Q: What does HSE06@PBE give for InGaO₃ (space group No. 167)?
A: The theoretical direct gap E_g,dir is 2.714 eV.
As measured, InGaO3 (β-Ga2O3 type, C2/m) has a band gap of 3.3 eV (approximate).

Q: What does PET-OMAD-S (machine-learned potential) give for TaSiC₂ (space group No. 156) ((0001)-plane biaxial strain: -1%)?
A: The ΔE vs. the undeformed cell is 2.892 meV per atom and the average in-plane stress (tensile positive) is -3.868 GPa.

Q: What does PBE give for Cd₃Mg₃S₅Se (space group No. 156)?
A: The lowest zone-centre optic mode frequency (negative when imaginary) is 32.90 cm-1.

Task: estimate the LDA result for TiZrSi₄ (space group No. 12).
Answer: E_form -0.69 eV atom⁻¹

Task: estimate the PBE+D3(BJ) result for rhombohedral molybdenum disulphide ((0001)-plane biaxial strain: -0.5%).
Answer: lowest zone-centre optic mode frequency (negative when imaginary) 287.5 cm-1, mean clamped-ion dielectric constant 12.97 and isotropically averaged refractive index n(λ → ∞) 3.601
In the lab, unstrained MoS2 (3-layer polytype, R3m) shows a refractive index of 4.12 (at 1520 nm, in the basal plane, s-SNOM imaging of waveguide modes). In the lab, unstrained MoS2 (P63/mmc) shows an electronic permittivity of 15.2 (single crystal, in the basal plane, oscillator fit to polarized infrared reflectance).

Q: What does MEAM (force field) give for CoMn (space group No. 221) ((111)-plane biaxial strain: +3%)?
A: The ΔE vs. the undeformed cell is 19.76 meV per atom and the average in-plane stress (tensile positive) is 8.909 GPa.

Q: What does revPBE+D3(BJ) give for a sheet of SnMgO2 (remark: doubtful)?
A: The ionization potential (IP) is 3.54 eV.

Q: What does r²SCAN give for Sc₃YLu₂O₉ (space group No. 156)?
A: The cell parameter a is 3.503 angstrom, the unit-cell parameter c is 17.03 angstrom, the calculated density is 6.584 g/cm³, the ⟨d_NN⟩ is 2.177 angstrom, the distance from yttrium to the closest atom in its first coordination shell is 2.151 angstrom and the maximum first-shell Y–neighbour separation r_max is 2.151 angstrom.

Task: estimate the revPBE result for Ta3NbO10 (space group Pm).
Answer: E_form -2.77 eV atom⁻¹

Task: estimate the PET-OMAD-S (machine-learned potential) result for NbSiC2 (space group P63mc).
Answer: average volume per atom 12.2 Å³ per atom

Task: estimate the HSEsol result for manganese chloride (MnCl₂) (space group No. 12).
Answer: largest on-site spin moment 4.499 Bohr magnetons

Task: estimate the PBE+D3(BJ) result for Bi₂Te₂Se (space group No. 160).
Answer: cell parameter a 4.309 angstrom, unit-cell parameter c 29.52 angstrom, calculated density 7.893 g/cm³, ⟨d_NN⟩ 3.023 angstrom, distance from bismuth to the closest atom in its first coordination shell 2.909 angstrom and maximum first-shell Bi–neighbour separation r_max 3.264 angstrom
Experiment gives Bi2Te2Se (kawazulite, R-3m) a density of 8.08 g/cm³ (calculated from X-ray cell).

Task: estimate the PBEsol result for BaSrZr2O6 (space group Fm-3m).
Answer: calculated density 5.793 g/cm³ and ⟨d_NN⟩ 2.254 angstrom

Task: estimate the PBEsol result for silicon dioxide (SiO₂) (space group No. 9) (under 4 GPa).
Answer: cell parameter a 4.930 angstrom, lattice parameter b 8.086 angstrom, unit-cell parameter c 7.931 angstrom, calculated density 2.533 g/cm³, ⟨d_NN⟩ 1.610 angstrom and distance from oxygen to the closest atom in its first coordination shell 1.602 angstrom
Experiment gives SiO2 (Cc) a = 18.49, b = 4.991 Å (single crystal, single-crystal X-ray diffraction, on the paper's own axes). Experiment gives SiO2 (low tridymite (monoclinic), Cc) at ambient pressure a density of 2.26 g/cm³.

Task: estimate the PBEsol result for bcc tungsten.
Answer: total DOS at the Fermi energy 0.428 states/eV per atom

Q: What does PBE give for tungsten diarsenide (WAs₂) (space group No. 12) (uniaxial [100] strain of +3%)?
A: The average volume per atom is 17.6 Å³ per atom.

Q: What does PBE give for Au₃CsSe₂ (space group No. 164)?
A: The average volume per atom is 34.6 Å³ per atom.
Measurements on it find a volume of 29.64 Å³/atom (diffraction).

Q: What does PBEsol give for MgZn2Te3 (space group P-4m2) (+4.5% shear strain between [100] and [001])?
A: The ⟨d_NN⟩ is 2.660 angstrom, the distance from magnesium to the closest atom in its first coordination shell is 2.751 angstrom and the maximum first-shell Mg–neighbour separation r_max is 2.785 angstrom.

Task: estimate the PBE result for barium cadmium tantalate (Ba₃CdTa₂O₉) (space group No. 164) ((0001)-plane biaxial strain: -0.75%).
Answer: hole eff. mass (directional harmonic avg.) 1.365 m_e, ΔE vs. the undeformed cell 1.428 meV per atom and average in-plane stress (tensile positive) -1.841 GPa

Q: What does PBEsol give for CoNi3 (space group Cmmm) (-2% biaxial strain in the (001) plane)?
A: The average volume per atom is 10.1 Å³ per atom.

Q: What does r²SCAN give for GeSiCSn (space group P3m1)?
A: The near-Fermi-level density of states (DOS, window half-width ≈ 0.2 eV) is 0.045 states/eV per atom.

Q: What does TPSS give for Mg3Cu2O5 (space group I4/mmm) (remark: doubtful: it includes the strain energy of another functional's geometry)?
A: The E_form is -1.89 eV atom⁻¹.

Q: What does r²SCAN give for CuCaP (space group No. 194) ((0001)-plane biaxial strain: -0.5%)?
A: The near-Fermi-level density of states (DOS, window half-width ≈ 0.2 eV) is 0.115 states/eV per atom, the ΔE vs. the undeformed cell is 0.772 meV per atom and the average in-plane stress (tensile positive) is -1.095 GPa.

Task: estimate the MS2 result for FeCuK₂F₆ (space group No. 123) (remark: doubtful: it includes the strain energy of another functional's geometry).
Answer: E_form -2.20 eV atom⁻¹

Q: What does PBEsol give for CoMnF₄ (space group No. 65) (uniaxial [100] strain of -0.8%)?
A: The average volume per atom is 12.0 Å³ per atom.

Q: What does PET-OMat-S (machine-learned potential) give for a 2D slab of Sc₂Sb₂SeS₃Te₂?
A: The lowest zone-centre optic mode frequency (negative when imaginary) is 48.01 cm-1.

Q: What does PET-OMat-S (machine-learned potential) give for ScK₃Cl₆ (space group No. 225)?
A: The average volume per atom is 32.5 Å³ per atom.

Q: What does SevenNet-l3i5+D3(BJ) (machine-learned potential) give for Al2CS (space group R3m)?
A: The K_0 is 112 GPa.

Q: What does mBJ give for Ga₂AlIn₃N₆ (space group No. 157) (uniaxial [0001] strain of -3%)?
A: The theoretical VBM–CBM gap is 1.80 eV.

Task: estimate the PBEsol result for ZnAu₃ (space group No. 221).
Answer: cell parameter a 4.021 angstrom, calculated density 16.76 g/cm³ and ⟨d_NN⟩ 2.843 angstrom

Q: What does PBE give for TiMoRh3Co3 (space group P4mm) (-0.8% biaxial strain in the (001) plane)?
A: The near-Fermi-level density of states (DOS, window half-width ≈ 0.2 eV) is 0.781 states/eV per atom.

Task: estimate the PBEsol result for HFeO2 (space group P-1) (at 4 GPa).
Answer: average volume per atom 8.4 Å³ per atom
When HFeO2 (Cmc21) at ambient pressure is measured, the volume is 9.31 Å³/atom (diffraction).